orthorhombic PdSe2 in Pbca, #61 | GGA-PBE | lattice constant a 5.778 Å | lattice constant b 5.933 Å | lattice constant c 8.716 Å [expt.: a = 5.741, b = 5.866, c = 7.691 Å (powder, on the paper's own axes)]
orthorhombic BaLa2In2Se7 in Pbam, #55 | RPBE | lattice constant a 12.483 Å | lattice constant b 13.297 Å | lattice constant c 4.278 Å
monoclinic P2Se5 in P21/c, #14 | SCAN | lattice constant a 7.007 Å | lattice constant b 20.972 Å | lattice constant c 5.920 Å | cell angle β 114.10 degrees
orthorhombic Na2Ga2GeS6 in Fdd2, #43 | MS2 | lattice constant a 12.571 Å | lattice constant b 22.616 Å | lattice constant c 7.324 Å [expt.: a = 12.405, b = 22.73, c = 7.274 Å (293 K, diffraction, on the paper's own axes)]
rhombohedral CsYTe3O8 in R-3, #148 | vdW-DF-cx | lattice constant a 7.298 Å | lattice constant c 28.860 Å [expt.: a = 7.377, c = 28.933 Å (298 K, diffraction)]
orthorhombic Ag2SO4 in Fddd, #70 | RPBE | lattice constant a 5.592 Å | lattice constant b 11.873 Å | lattice constant c 15.579 Å [expt.: a = 5.796, b = 10.224, c = 12.667 Å (diffraction, on the paper's own axes)]
tetragonal Na3SbS4 in P-421c, #114 | B3LYP | lattice constant a 7.524 Å | lattice constant c 7.675 Å [expt.: a = 7.16, c = 7.291 Å (tetragonal, powder, structural analysis from earlier work)]
tetragonal YB4 in P4/mbm, #127 | GGA-PBE | lattice constant a 7.103 Å | lattice constant c 4.021 Å [expt.: a = 7.12, c = 4.04 Å (UB4 type)]